Computed values

Formula	Symmetry	Functional	Result	lab value
Ge5Se2Te3	No. 166	PET-OMat-S (machine-learned potential)	elastic stiffness coefficient c44 47.82 GPa; Poisson's ratio from the Hill-averaged bulk and shear moduli 0.231; v_L (polycrystal) 3.808 km/s; polycrystalline shear wave velocity 2.251 km/s; elastic Debye temperature θ_D 253.0 K	-
Al4TeSeS2	No. 156	PET-MAD-S 1.6+D3(BJ) (machine-learned potential)	elastic stiffness coefficient c44 9.03 GPa	-
manganese metagermanate	No. 161	PET-OMat-S (machine-learned potential)	elastic stiffness coefficient c44 80.48 GPa; Poisson's ratio from the Hill-averaged bulk and shear moduli 0.269; v_L (polycrystal) 7.134 km/s; polycrystalline shear wave velocity 4.013 km/s; elastic Debye temperature θ_D 609.4 K	MnGeO3 (ilmenite structure, R-3): longitudinal speed of sound = 6.96 km/s (polycrystal), transverse speed of sound = 3.61 km/s (polycrystal); MnGeO3 (orthopyroxene (enstatite type), Pbca): Debye temperature = 230 K (calorimetric, from heat capacity between 15.6 and 29 K)
MnPtFe6	P4/mmm	MACE-MPA-0 (machine-learned potential)	elastic stiffness coefficient c44 105.9 GPa; Poisson's ratio from the Hill-averaged bulk and shear moduli 0.326; v_L (polycrystal) 4.468 km/s; polycrystalline shear wave velocity 2.273 km/s; elastic Debye temperature θ_D 330.0 K	-
tetragonal lanthanum oxychloride	No. 129	PET-OMat-S+D3(BJ) (machine-learned potential)	elastic stiffness coefficient c44 30.31 GPa; Poisson's ratio from the Hill-averaged bulk and shear moduli 0.300; v_L (polycrystal) 4.742 km/s; polycrystalline shear wave velocity 2.535 km/s; elastic Debye temperature θ_D 314.6 K	-
Cs2SnPbI6	No. 83	PET-OMat-S (machine-learned potential)	elastic stiffness coefficient c44 4.50 GPa	-
TaWMoN3	No. 146	PET-MAD-S 1.6 (machine-learned potential)	elastic stiffness coefficient c44 123.6 GPa; Poisson's ratio from the Hill-averaged bulk and shear moduli 0.286; v_L (polycrystal) 5.936 km/s; polycrystalline shear wave velocity 3.251 km/s; elastic Debye temperature θ_D 495.5 K	-
niobium phosphide	No. 109	PBE	elastic stiffness coefficient c44 93.61 GPa; Poisson's ratio from the Hill-averaged bulk and shear moduli 0.272; v_L (polycrystal) 7.122 km/s; polycrystalline shear wave velocity 3.987 km/s; elastic Debye temperature θ_D 523.5 K	C44 = 109 GPa (tetragonal non-centrosymmetric, single crystal, 77 K, ultrasound pulse-echo)